DFT results

OFR2 gives WMo2 (P4/nmm) a computed E_g of 0.00 eV.

MS-PBEl gives Cs2SnCl4Br2 (I4/mmm) a CBM effective mass of 0.75 m₀.

LDA gives CrSnS₂ (R3̄m, #166) (remark: not the ground state) a net magnetization of 0.70 μB per atom.

HSE06 gives Mo₂IrRh (P4/mmm, #123) ((001) biaxial strain, ε = +0.8%) an atomic volume of 14.5 Å³ per atom.

r2SCAN predicts that ScPt₂Cd (I4̄m2, #119) has a density ρ of 13.35 g/cm³, a mean nearest-neighbour distance of 2.783 Å, an a of 3.935 Å, a length of lattice vector c of 8.795 Å and an average of the 12 shortest interatomic distances from the Cd site of 2.895 Å.

r2SCAN gives Mg₄Sn₃GeAs₈ (P1, #1) a computed E_g of 1.09 eV.

HSE06 gives Au₂SnGeAs₂ (P1, #1) an atomic volume of 23.6 Å³ per atom.

r2SCAN+rVV10 gives La₃FeIn (P4mm, #99) an atomic volume of 28.6 Å³ per atom.

LAK gives YIr₂GeP (I4mm, #107) a D(E) averaged from about 0.2 eV below to about 0.2 eV above E_F of 0.316 states/eV per atom.

PET-MAD-S 1.6 (machine-learned potential) predicts that LiCu₂BiS₄ (I4̄2m, #121) ((001) biaxial strain, ε = -1.5%) (remark: without LO-TO splitting) has a maximum zone-center phonon frequency (no LO-TO splitting) of 403 cm-1.

HSE06 gives PdLiIn2 (Fm-3m) (remark: doubtful: it includes the strain energy of another functional's geometry) a heat of formation of -0.58 eV atom⁻¹.

r2SCAN+D3(BJ) predicts that Rh₃P₃ICl₅ (P31m, #157) has a CBM effective mass of 0.51 m₀.

PBEsol predicts that Ca₂Mg₂AsSe₂Cl (Imm2, #44) has a harmonic mean of the directional hole effective masses of 0.563 m₀, a Hill shear modulus of 30.04 GPa, an E_VRH of 74.48 GPa, an ω_max(Γ) of the simulation cell of 274.4 cm-1, a mixing enthalpy with respect to I4/mmm Ca₄AsSe₂Cl and I4/mmm Mg₄AsSe₂Cl of 30.21 meV/atom and a Poisson's ratio (Hill) of 0.239.

LDA predicts that MnIn (Pm3̄m, #221) (remark: not the ground state) has a net magnetization of 1.38 μB per atom.

r2SCAN gives SrCu (R3̄m, #166) an a of 4.301 Å, a length of lattice vector c of 23.41 Å, a density ρ of 4.016 g/cm³ and a mean nearest-neighbour distance of 2.831 Å.

r2SCAN gives K₆Hg₃O (C2/m, #12) an atomic volume of 37.1 Å³ per atom.

AM05 predicts that In₂SiSTe₂ (P3m1, #156) has an atomic volume of 25.2 Å³ per atom.

mBEEF predicts that Ta₂Mo (P4/mmm, #123) has a D(E) averaged from about 0.2 eV below to about 0.2 eV above E_F of 0.876 states/eV per atom.

rVV10 gives Hf₂ZrSe₄Te₂ (P3m1, #156) (under an applied pressure of 3 GPa) a lowest zone-centre optic mode frequency (negative when imaginary) of 25.25 cm-1.

PBEsol predicts that Ti₂GeN (R3̄m, #166) has a lowest zone-centre optic mode frequency (negative when imaginary) of 123.3 cm-1.

r2SCAN gives SnGe3 (I-42d) a D(E) averaged from about 0.2 eV below to about 0.2 eV above E_F of 0.007 states/eV per atom.

r2SCAN+D3(BJ) gives wolframite-type MgWO4 (P2/c) (remark: without LO-TO splitting) a maximum zone-center phonon frequency (no LO-TO splitting) of 927 cm-1. Experiment gives it a highest zone-centre phonon of 916.8 cm⁻¹ (wolframite, highest Raman-active mode (Ag); infrared modes not listed, Raman spectroscopy).

r2SCAN+rVV10 gives Cu₂CrS₄ (P4̄2m, #111) (remark: doubtful) a harmonic mean of the directional hole effective masses of 0.771 m₀.

r2SCAN predicts that CaCdZnTe₂Se (C2, #5) has a heat of formation of -0.95 eV atom⁻¹.

r2SCAN gives MgZn3Se3Te (Pmm2) a heat of formation of -0.91 eV atom⁻¹.

AM05 predicts that CsTlZrF₆ (P312, #149) has a computed direct band gap of 5.509 eV.

rev-vdW-DF2 predicts that Hf3ZrSn2 (P-4m2) (-1.5% biaxial strain in the (001) plane) has a D(E) averaged from about 0.2 eV below to about 0.2 eV above E_F of 0.672 states/eV per atom, a strain energy E_s of 4.429 meV/atom and a mean in-plane stress (negative in compression) of -2.035 GPa.

optPBE-vdW gives Sr2HFCl2 (P-4m2) a heat of formation of -2.65 eV atom⁻¹.

r2SCAN predicts that Hg4MnSe2Te3 (Imm2) (remark: not the ground state) has a lowest zone-centre optic mode frequency (negative when imaginary) of 13.28 cm-1.

r2SCAN gives β-cristobalite-type germanium dioxide (I4̄2d, #122) ((001) biaxial strain, ε = +1%) (remark: without LO-TO splitting) a maximum zone-center phonon frequency (no LO-TO splitting) of 933 cm-1. Measurements on unstrained GeO2 (rutile-type, P42/mnm) find a highest zone-centre phonon of 873 cm⁻¹ (300 K, micro-Raman spectroscopy).

r2SCAN gives Co4NiPtGa6 (I4/mmm) (remark: without LO-TO splitting) a maximum zone-center phonon frequency (no LO-TO splitting) of 287 cm-1.

r2SCAN predicts that ordered In₀.₅Al₀.₅N (Pmm2, #25) has a Hill shear modulus of 82.94 GPa, an E_VRH of 214.5 GPa, a Poisson's ratio (Hill) of 0.293, an estimated Vickers hardness (empirical correlation) of 12.52 GPa and a polycrystalline longitudinal sound velocity of 7.176 km s⁻¹.